Task: estimate the optB88-vdW//rev-vdW-DF2 result for ruthenium bromide (RuBr3) (space group No. 193) (remark: not checked against measurements; has imaginary modes; open d shells are described poorly without a U).
Answer: energy of formation (from solid Ru and Br₂ gas) -0.60 eV per atom

Q: What does optB88-vdW//rev-vdW-DF2 give for palladium bromide (PdBr2) (space group No. 15) (remark: not checked against measurements; counts from a falsely ferromagnetic state of an element; has imaginary modes)?
A: The energy of formation (from solid Pd and Br₂ gas) is -0.56 eV per atom.

Task: estimate the DFT (r2SCAN) result for MoP (space group P-6m2).
Answer: energy of formation -0.70 eV per atom

Task: estimate the optB88-vdW//rev-vdW-DF2 result for zincblende CuBr (remark: not checked against measurements).
Answer: energy of formation (from solid Cu and Br₂ gas) -0.45 eV per atom

Q: What does r²SCAN+rVV10//rev-vdW-DF2 give for tantalum phosphide (Ta3P) (space group No. 133) (remark: not checked against measurements)?
A: The energy of formation (from solid Ta and black phosphorus) is -0.68 eV per atom.

Q: What does RPBE//rev-vdW-DF2 give for hafnium bromide (HfBr4) (space group No. 15) (remark: not checked against measurements; has imaginary modes)?
A: The energy of formation (from solid Hf and Br₂ gas) is -1.39 eV per atom.

Q: What does rev-vdW-DF2 give for Magnéli phase Ti6O11 (space group P-1) (remark: not checked against measurements; has imaginary modes; open d shells are described poorly without a U)?
A: The energy of formation is -3.18 eV per atom.
As measured, Ti6O11 (P-1) has a formation enthalpy of -5248.1 kJ/mol (298 K).

Task: estimate the rev-vdW-DF2 result for Nb6Zn7 (space group R-3m) (remark: not checked against measurements).
Answer: energy of formation -0.14 eV per atom

Task: estimate the RPBE//rev-vdW-DF2 result for C14 HfAl2 (space group P63/mmc).
Answer: energy of formation -0.44 eV per atom

Task: estimate the PBEsol on rescaled r²SCAN geometries result for titanium boride (TiB2) (space group No. 191).
Answer: energy of formation -1.12 eV per atom
In experiments on it, the formation enthalpy is -71 kcal/mol (C32, hexagonal).

Q: What does rev-vdW-DF2 give for tantalum fluoride (TaF5) (space group No. 12) (remark: not checked against measurements; has imaginary modes)?
A: The energy of formation is -3.30 eV per atom.
Measurements on it find a formation enthalpy of -1905 kJ/mol (298 K).

Task: estimate the optB88-vdW//rev-vdW-DF2 result for copper iodide (CuI) (space group No. 186) (remark: not checked against measurements).
Answer: energy of formation (from solid Cu and I₂ gas) -0.37 eV per atom

Task: estimate the r²SCAN+rVV10//rev-vdW-DF2 result for iridium fluoride (IrF3) (space group No. 167) (remark: not checked against measurements).
Answer: energy of formation -1.55 eV per atom
Measurements on it find a formation enthalpy of -1013 kJ/mol for Ir2F6 (0 K).

Q: What does rev-vdW-DF2 give for rocksalt VN (remark: not checked against measurements; has imaginary modes)?
A: The energy of formation is -1.15 eV per atom.
In experiments on it, the formation enthalpy is -217.5 kJ/mol (298 K).

Task: estimate the rev-vdW-DF2 in VASP result for D022 Al3Ta.
Answer: energy of formation -0.32 eV per atom
In experiments on Al3Ta (I4/mmm), the formation enthalpy is -26.1 kcal/mol (298 K).

Task: estimate the RPBE//rev-vdW-DF2 result for γ-TiH (space group No. 131) (remark: not checked against measurements).
Answer: energy of formation -0.30 eV per atom